DFT results

We ran PBEsol+D3 on the (001) surface of NaAsF6 [Fm-3m] (12.1 Å film) and found that its calculated band gap is 4.62 eV.
Experiment gives bulk SiRu (P213) a band gap of 0.26 eV (electrical transport). When the (110) surface of CsCl-type SiRu [Pm-3m] (8.2 Å film) is calculated with RPBE, the calculated band gap is 0.00 eV.